First-principles data

formula & symmetry & system & theory & remark & result & expt. \\
\hline
PdSiTe & #216 & on the lattice of PdGeTe & r2SCAN meta-GGA & - & density of states within about 0.2 eV of the Fermi level 0.185 states/eV per atom; mean Fermi velocity 4.733 10⁵ m/s; Drude plasma energy (mean over directions) 1.966 eV; resistivity times mean free path, ρλ (mean over directions) 70.26 10⁻¹⁶ Ω m² & - \\
TaSe$_2$ & #166 & -2.25% uniaxial strain along [11-20] & r²SCAN+D3(BJ) & - & density of states within about 0.2 eV of the Fermi level 0.512 states/eV per atom; mean Fermi velocity 5.245 10⁵ m/s; energy relative to the unstrained cell 4.927 meV/atom; uniaxial stress, positive in tension -3.190 GPa & - \\
BiNbLi$_2$O$_6$ & #148 & - & DFT (PBEsol) & - & long-wavelength refractive index (mean over directions) 2.557 & - \\
AuBrCl & #11 & - & vdW-DF3-opt2 & - & density of states within about 0.2 eV of the Fermi level 0.723 states/eV per atom & - \\
V2S5 & P21/m & +1% biaxial strain in the (001) plane, other dimensions held & r²SCAN+D3(BJ) & doubtful: the gap is so narrow that the bands may be crossed or inverted & calculated band gap 0.05 eV & - \\
α-ZnP$_2$ & - & -0.75% uniaxial strain along [001] & HISS & - & calculated band gap 2.46 eV & ZnP2 (P43212): band gap 2.22 eV (roughly, an indirect gap, at 4.2 K, by optical absorption, on a single crystal) \\
PdLa$_2$Mg$_2$ & #139 & +3% biaxial strain in the (001) plane & r2SCAN meta-GGA & - & lowest optical phonon at the zone centre (negative if imaginary) 48.48 cm⁻¹ & - \\
MgWSe4 & P2/c & - & DFT (PBEsol) & - & elastic Debye temperature 200.4 K & - \\
CuGeP2 & I-42d & +2% biaxial strain in the (001) plane & HSE12 & - & lowest optical phonon at the zone centre (negative if imaginary) 100.8 cm⁻¹ & - \\
HfTaNbC3 & P-3m1 & - & HSE06 hybrid DFT & - & formation energy -0.86 eV/atom & - \\
ordered CdSn$_2$Se$_{2.5}$Te$_{0.5}$ & #156 & - & r2SCAN meta-GGA & - & volume 26.7 Å³/atom & - \\
CdRb$_2$F$_2$I$_2$ & #139 & -1.5% biaxial strain in the (001) plane & SOGGA & without LO-TO splitting & highest zone-center phonon frequency 250 cm-1 & - \\
Mn$_4$Ca$_2$N$_2$AsP & #38 & - & PBEsol+DMFT & not the ground state & largest lasting moment of a d shell in the paramagnet 1.359 μB; largest instantaneous moment of a d shell 2.365 μB; mass enhancement of the quasiparticles 2.698 & - \\
VPt2Ag & P4/mmm & - & PBEsol+DMFT & - & calculated band gap 0.00 eV & - \\
Ga$_2$BaAs$_2$ & #166 & - & PET-OMat-S (machine-learned potential) & - & volume 27.0 Å³/atom & Ga2BaAs2 (P21/c): volume 25.62 Å³/atom (200 K, diffraction) \\
Mn$_2$NbHf & #123 & - & PET-OMat-S (machine-learned potential) & without LO-TO splitting & highest zone-center phonon frequency 256 cm-1 & - \\